{"compound": "MgB2GeN4", "space_group": "No. 121", "system": "at 16 GPa", "method": "r2SCAN", "cell volume per atom [Å^3/atom]": 8.0}
{"compound": "FeRu3Pt4", "space_group": "No. 139", "method": "HSE06", "remark": "not the ground state; doubtful", "cell volume per atom [Å^3/atom]": 14.4}
{"compound": "In4As2NP", "space_group": "No. 8", "system": "uniaxial [001] strain of +1%", "method": "r2SCAN", "cell volume per atom [Å^3/atom]": 24.2}
{"compound": "zircon-type lutetium orthovanadate", "system": "at 6 GPa", "method": "LDA", "cell volume per atom [Å^3/atom]": 11.8, "experimental value": "LuVO4 (I41/amd) at ambient pressure: volume 12.80 Å³/atom (298 K, diffraction)"}
{"compound": "Sn2TiTe6", "space_group": "P-3m1", "method": "optB88-vdW", "cell volume per atom [Å^3/atom]": 32.2}
{"compound": "TaFe2Ni", "space_group": "P4/mmm", "system": "at 2.5 GPa", "method": "PET-OMat-S (machine-learned potential)", "cell volume per atom [Å^3/atom]": 12.3}
{"compound": "rocksalt barium sulfide", "space_group": "No. 225", "method": "PBEsol", "cell volume per atom [Å^3/atom]": 31.7, "experimental value": "volume 32.58 Å³/atom (diffraction)"}
{"compound": "Sr2MgAg", "space_group": "No. 99", "method": "PBEsol", "cell volume per atom [Å^3/atom]": 32.1}
{"compound": "Ta2Ti2GeSi", "space_group": "P4mm", "method": "PBEsol", "cell volume per atom [Å^3/atom]": 15.5}
{"compound": "ordered NaIn0.5Ga0.5Se2", "space_group": "No. 82", "system": "at 0.5 GPa", "method": "PET-OMat-S (machine-learned potential)", "cell volume per atom [Å^3/atom]": 29.1}
{"compound": "TaRhNi4", "space_group": "F-43m", "method": "r²SCAN+rVV10", "cell volume per atom [Å^3/atom]": 11.8}
{"compound": "Ga4AlN3Sb2", "space_group": "No. 160", "method": "HISS", "cell volume per atom [Å^3/atom]": 16.5}